Crystal & Symmetry & Case & expt. & Theory & Remark & Result \\
\hline
orthorhombic Hg$_2$CdMgS$_4$ & Pmm2, no. 25 & - & - & PET-MAD-S 1.6 (machine-learned potential) & without LO-TO splitting & highest Γ-point phonon frequency 345 1/cm \\
hexagonal PbZnTi$_4$C$_2$ & P-6m2, no. 187 & - & - & PET-OMat-S (machine-learned potential) & without LO-TO splitting & highest Γ-point phonon frequency 621 1/cm \\
B1 NbC & - & - & formation enthalpy -140.6 kJ/mol (298.15 K) & PBEsol & - & ΔE$_f$ -0.65 eV atom⁻¹ \\
monoclinic HgCd$_2$MgTe$_4$ & Cm, no. 8 & - & - & PBE & - & crystallographic density D$_x$ 5.546 g/cc; average distance from each atom to its closest neighbor 2.843 Å; a-axis length 15.48 Å; b 4.678 Å; lattice parameter c 8.064 Å; angle between the a and c axes of the conventional cell 100.1 deg \\
RuPtNi6 & Pmm2 & - & - & r2SCAN & - & electronic density of states near the Fermi level (within about 0.2 eV) 1.179 states/eV per atom; spin polarization near the Fermi level -64.83 %; maximum site-projected spin moment 1.481 μ_B \\
monoclinic ZrCl$_4$ & P2/c, no. 13 & -2% uniaxial deformation along [100] & - & optB88-vdW & doubtful & electron band mass 2.46 m_e \\
beta-TaNO & P2$_1$/c, no. 14 & +2% uniaxial deformation along [100] & - & SevenNet-l3i5 (machine-learned potential) & - & ΔE vs. the undeformed cell 3.405 meV per atom; uniaxial tensile stress (negative in compression) 4.995 GPa \\
PdGeAs & F-43m & - & - & r2SCAN & - & ΔE$_f$ -0.12 eV atom⁻¹ \\
In2ScLaO6 & P-6m2 & - & - & PBEsol & without LO-TO splitting & highest Γ-point phonon frequency 598 1/cm \\
monoclinic HfGe$_2$TiO$_8$ & C2/m, no. 12 & fixed HfZr$_2$TiO$_8$ cell & - & PBEsol & - & calculated band-gap energy 0.68 eV \\
InAgCs$_2$Cl$_6$ double perovskite & - & - & volume 28.68 Å³/atom (213 K, diffraction) & revPBE+D3(BJ) & - & cell volume per atom 29.7 Å³/atom \\
defect chalcopyrite HgGa2S4 & I-4 & +1% biaxial strain in the (001) plane & - & PBEsol & - & strain along the (001) plane normal -1.143 % \\